Calculated properties

We ran r2SCAN on YNi2Al3 [P6/mmm] (on the lattice of YPd2Al3) (remark: without LO-TO splitting) and found that its highest zone-center phonon is 434 cm-1.
We ran HSE06 on tetragonal BaZnGa₂Al [I4̄m2] and found that its lowest optical phonon at the zone centre (negative if imaginary) is 78.46 cm⁻¹.
We ran LDA on rhombohedral Ba₂Ni₂In [R3̄m] and found that its density of states within about 0.2 eV of the Fermi level is 0.983 states/eV per atom.
We ran SevenNet-l3i5 (machine-learned potential) on cubic HfNbF₆ [Fm3̄m] (remark: without LO-TO splitting) and found that its highest zone-center phonon is 561 cm-1.
We ran r2SCAN on ScRh2Ni [P4/mmm] and found that its resistivity at 300 K is 16.1 μΩ cm.
When La2Ag2ZnHgGa4 [C222] is calculated with r2SCAN+SOC, the density of states within about 0.4 eV of the Fermi level is 0.381 states/eV per atom.
When trigonal Si₇Ge₉ [P3m1] (ε_[0001] = +1.6%, uniaxial) is calculated with WC, the volume is 21.8 Å³/atom.
When trigonal Zn₄SSe₃ [P3m1] (at 1.5 GPa) is calculated with HSE06, the volume is 21.9 Å³/atom.
When orthorhombic Zr₂TiSi₆ [C222] is calculated with r2SCAN+rVV10 (remark: doubtful: it includes the strain energy of another functional's geometry), the formation energy is -0.50 eV/atom.
When tetragonal Ni₃Sb [I4/mmm] is calculated with MS-PBEl, the volume is 12.5 Å³/atom. As measured, Ni3Sb (Pmmn) has a volume of 13.02 Å³/atom (diffraction).
When tetragonal NaLiSrSiO₄ [I4̄] (-1% (001) biaxial strain) is calculated with HSE06, the calculated smallest direct gap is 6.823 eV.
We ran PBEsol on Cd2SeTe [P-4m2] (-1.5% uniaxial strain along [001]) and found that its energy relative to the unstrained cell is 0.527 meV/atom and its uniaxial stress, positive in tension is -0.348 GPa.